First-principles data

compound  space group  system  theory  remark  result  experiment
strontium ruthenium sulfide SrRu2S6  P-31m, no. 162  -  PBEsol  -  c44 64.60 GPa; Poisson's ratio (Hill) 0.282; aggregate compressional wave velocity VP 5.915 km/s; polycrystalline shear wave velocity 3.260 km/s; Debye temperature ΘD from the average sound velocity 409.1 K  -
AuCu3-type PuAl3  -  (001) plane strained biaxially by +3%  PBEsol  doubtful  energy relative to the unstrained structure 17.63 meV/atom  -
SrCaPtCuAl4  C2, no. 5  C2 ordering  PET-OMAD-S (machine-learned potential)  -  polycrystalline shear wave velocity 2.750 km/s; Debye temperature ΘD from the average sound velocity 332.1 K  -
Ba2AgSbO6  I4/m, no. 87  uniaxial strain ε = -1.2% along [001]  HSE06  -  cell volume per atom 14.4 Å³/atom  -
tantalum cobalt iridium germanide Ta2CoIrGe2  Pmc2_1, no. 26  -  PBEsol  doubtful: the average over energy may be far from the value at the Fermi level itself, and can even change the other way  DOS near EF (about ±0.4 eV) 0.449 states/eV per atom  -
Pt4Ni3  R3  spins ferromagnetic  rVV10  -  magnetic moment per atom 0.51 Bohr magnetons per atom  -
magnesium cadmium mercury selenide MgCdHgSe3  C222_1, no. 20  keeping the MgCdHgS3 lattice  PBEsol  -  calculated energy gap 1.19 eV  -
cobalt tin fluoride CoSnF6  I4/m, no. 87  AFM, alternating (101) planes  r2SCAN  doubtful: the cells may differ in a second way, such as a distortion that only some of them made, so their differences needn't come from the stated change  cell volume per atom 13.3 Å³/atom  CoSnF6 (R-3): volume 13.65 Å³/atom (diffraction)
ZrNbCN  Pmma, no. 51  -  r2SCAN  -  a 5.427 Å; unit-cell parameter b 3.132 Å; unit cell dimension c 5.493 Å; mass density 7.476 g/cm³; mean nearest-neighbour (NN) spacing 2.250 Å; shortest bond length from C to its first coordination sphere 2.251 Å  -
Ga4N2PAs  Cm, no. 8  -  RPA@r2SCAN  -  formation energy -0.20 eV atom⁻¹  -
ordered AlP0.4As0.2Sb0.4  Imm2, no. 44  -  HSE06  -  a 7.078 Å; unit-cell parameter b 20.47 Å; unit cell dimension c 4.086 Å; mass density 3.541 g/cm³; mean nearest-neighbour (NN) spacing 2.448 Å  -
SrCaPd2CuGe3  P1, no. 1  uniaxial strain ε = +2% along [001]  HSE06  -  calculated energy gap 0.00 eV  -
Mg2Pb3Se4Te  Imm2, no. 44  -  HSE06  -  calculated minimum direct band gap 1.596 eV  -
rhenium iron silicide ReFe2Si3  Cmmm, no. 65  -  PET-OMat-S (machine-learned potential)  -  cell volume per atom 14.3 Å³/atom  -
C3H12AlN  R3m, no. 160  -  mTASK  -  electron effective mass 1.17 m_e  -
YbLa2O4I  P4/mmm, no. 123  (001) plane strained biaxially by +2%  HSE06  4f levels left out  calculated minimum direct band gap 3.936 eV; energy relative to the unstrained structure 9.462 meV/atom; direction-averaged in-plane stress σip (positive for tension) 3.830 GPa  -